Calculated properties

HSE06 run on Cd2TeSO8 [P-4m2], cell parameters taken from Mg2TeSO8 (remark: doubtful) finished: hole eff. mass (directional harmonic avg.) = 2.525 m_0
HSE12s run on Sn2GeSeTe2 [P3m1], -1% biaxial strain in the (0001) plane finished: calculated smallest direct gap = 0.573 eV
r2SCAN+D3(BJ) run on C2I4O2Pt2 [C2/c], -2.25% biaxial strain in the (001) plane, other dimensions held (remark: doubtful) finished: hole eff. mass (directional harmonic avg.) = 2.046 m_0
SCAN+rVV10 run on cubic RuCaO3 [Pm-3m] finished: magnetic moment per atom = 0.40 μ_B/atom
MACE-MPA-0 (machine-learned potential) run on Ca3SeO6 [R-3] finished: Voigt–Reuss–Hill shear modulus = 53.51 GPa, polycrystalline Young's modulus (Hill) = 138.9 GPa, stiffness matrix element C11 = 198.1 GPa, stiffness matrix element C12 = 75.91 GPa, stiffness matrix element C13 = 64.54 GPa, stiffness matrix element C33 = 222.7 GPa
MACE-MPA-0 (machine-learned potential) run on Co3Pt2PdNi2 [Pmmm], +2.4% uniaxial strain along [001], other dimensions held finished: elastic strain energy = 6.664 meV per atom, uniaxial stress (+ tensile, − compressive) = 6.722 GPa
HSE06+D3(BJ) run on C10H6Cl2N2O4 [P-1] finished: mean atomic volume = 11.9 A^3/atom; vs experiment: volume = 12.18 Å³/atom (230 K, diffraction)
PBEsol+SOC run on MgNa2SnSe4 [I-4], on the lattice of MgAg2SnSe4 finished: hole eff. mass (directional harmonic avg.) = 0.662 m_0
r2SCAN run on Au3Pd2La2 [C2/m] finished: mean atomic volume = 21.7 A^3/atom
rev-vdW-DF2 run on dimorphite (As4S3) [Pnma], at 0.5 GPa finished: average electron effective mass = 0.77 m_0
HSE06 run on LiCa4TaNb2O12 [I4/mmm] finished: mean atomic volume = 12.4 A^3/atom
LDA run on AuBaSeF [P4/nmm] (remark: without LO-TO splitting) finished: highest optical phonon frequency at Γ = 278 cm^-1
PET-OMat-S (machine-learned potential) run on Pd2USi2 [I4/mmm] finished: mean atomic volume = 17.0 A^3/atom; vs experiment: volume = 17.67 Å³/atom (diffraction)
PET-OMat-S (machine-learned potential) run on CoMoZr4 [I422] finished: Voigt–Reuss–Hill shear modulus = 7.51 GPa, polycrystalline Young's modulus (Hill) = 22.00 GPa, stiffness matrix element C11 = 129.6 GPa, stiffness matrix element C12 = 119.7 GPa, stiffness matrix element C13 = 89.66 GPa, stiffness matrix element C33 = 121.6 GPa
HSE06+D3(BJ) run on C6H8Al2O4 [P-1] finished: calculated band gap = 3.74 eV
mBEEF run on CuS2C2O6Cl6 [P-1] finished: D(E) averaged from about 0.4 eV below to about 0.4 eV above EF = 0.215 states/eV per atom
r2SCAN run on Cu3Ag7 [C2/m], pressurized to 12 GPa finished: D(E) averaged from about 0.2 eV below to about 0.2 eV above EF = 0.241 states/eV per atom
PBEsol run on Zn2MgSSe2 [P3m1] finished: mean atomic volume = 18.1 A^3/atom
r2SCAN run on In5AuSc [P4/mmm], -3% strain applied along the [001] axis finished: mean atomic volume = 23.2 A^3/atom
r2SCAN run on ZnO [P3m1], +1.2% (0001) biaxial strain finished: hole eff. mass (directional harmonic avg.) = 0.577 m_0, median energy of optical transitions = 7.850 eV, elastic strain energy = 2.496 meV per atom, mean in-plane stress (negative in compression) = 2.943 GPa; vs experiment: unstrained ZnO (wurtzite, P63mc): hole mass = 0.59 m_e (single value)
r2SCAN run on Lu3O [P6322] finished: mean atomic volume = 21.0 A^3/atom
PBEsol run on GaNi3Ca2 [R-3m] finished: stiffness matrix element C33 = 166.4 GPa, stiffness matrix element C44 = 26.07 GPa, ν (Hill average) = 0.312, polycrystalline P-wave velocity = 5.075 km/s, polycrystalline shear wave velocity = 2.651 km/s, Debye characteristic temperature from elastic data = 352.5 K
r2SCAN run on AlFe3 [Fm-3m] (remark: doubtful) finished: element-resolved orbital moment for the most magnetic element = 0.061 Bohr magnetons
PET-OMat-S (machine-learned potential) run on Ga3AlAsSb3 [P3m1] finished: mean atomic volume = 28.6 A^3/atom
HSE06 run on AlIn2Mn5 [I4/mmm] finished: magnetic moment per atom = 2.21 μ_B/atom
PET-OMat-S (machine-learned potential) run on CoLaGe3 [I4mm], -1% (001) biaxial strain finished: mean atomic volume = 18.7 A^3/atom; vs experiment: unstrained CoLaGe3 (I4mm): volume = 18.67 Å³/atom (diffraction)
PBEsol run on FeHf2N [P63/mmc] finished: enthalpy of formation = -0.87 eV atom⁻¹
r2SCAN-L run on TiTa4Hf5 [P4/mmm] finished: D(E) averaged from about 0.2 eV below to about 0.2 eV above EF = 1.737 states/eV per atom
rev-vdW-DF2 run on Ag2TeBr6 [R-3] finished: enthalpy of formation = -0.57 eV atom⁻¹
r2SCAN run on SnIrCuSe4 [Imma] finished: mean atomic volume = 21.9 A^3/atom
BEEF-vdW run on ZnMn6Ge [P-6m2] (remark: doubtful: it includes the strain energy of another functional's geometry) finished: enthalpy of formation = 0.10 eV atom⁻¹
HSE06 run on GaY3O6 [Cmc21], +2% (001) biaxial strain finished: mean atomic volume = 13.6 A^3/atom